DFT results

TiSiC2 [R3m] was studied in PBEsol (remark: without LO-TO splitting), where its highest zone-center phonon frequency equals 754 cm⁻¹.
Within PET-OMat-S+D3(BJ) (machine-learned potential), HgZnS2 [P3m1] (-3.6% biaxial strain in the (0001) plane, other dimensions held) (remark: without LO-TO splitting) is found to have a highest zone-center phonon frequency of 363 cm⁻¹.
Within PET-OMat-S (machine-learned potential), trigonal Sc5RuN6 [No. 164] (remark: without LO-TO splitting) is found to have a highest zone-center phonon frequency of 621 cm⁻¹.
rhombohedral Al2NP [No. 160] (+3% biaxial strain in the (0001) plane) was studied in LDA (remark: without LO-TO splitting), where its highest zone-center phonon frequency equals 649 cm⁻¹.
cubic HfGe [No. 225] was studied in MACE-MPA-0 (machine-learned potential) (remark: without LO-TO splitting), where its highest zone-center phonon frequency equals 162 cm⁻¹.
zinc-blende copper(I) iodide was studied in PBE (remark: without LO-TO splitting), where its highest zone-center phonon frequency equals 125 cm⁻¹. In the lab, it shows a highest zone-centre phonon of 133 cm⁻¹ (single crystal, 80 K, Raman).
Within PBEsol, orthorhombic TlGaPAs [No. 25] (+2% uniaxial strain along [001]) (remark: without LO-TO splitting) is found to have a highest zone-center phonon frequency of 309 cm⁻¹.
Within PBE, trigonal ordered In0.5Al0.5N [No. 156] (remark: without LO-TO splitting) is found to have a highest zone-center phonon frequency of 691 cm⁻¹.
Within PBE, tetragonal Si3C [No. 115] (remark: without LO-TO splitting) is found to have a highest zone-center phonon frequency of 609 cm⁻¹.
B3 zinc oxide (+1.5% uniaxial strain along [111]) was studied in PBEsol (remark: without LO-TO splitting), where its highest zone-center phonon frequency equals 382 cm⁻¹. Experimentally, unstrained ZnO (P63mc) has a highest zone-centre phonon of 551.7 cm⁻¹ (single crystal, 10 K, inelastic neutron scattering).
hexagonal titanium monosulfide (TiS) [No. 194] (+2.25% biaxial strain in the (0001) plane) was studied in PBE (remark: without LO-TO splitting), where its highest zone-center phonon frequency equals 337 cm⁻¹.
Within PBEsol, hcp magnesium [No. 194] (+1.5% biaxial strain in the (10-10) plane) (remark: without LO-TO splitting) is found to have a highest zone-center phonon frequency of 249 cm⁻¹. In experiments on unstrained Mg (hcp, P63/mmc), the highest zone-centre phonon is 241 cm⁻¹ (290 K, Γ3+ mode, from force-constant fit to measured phonon data).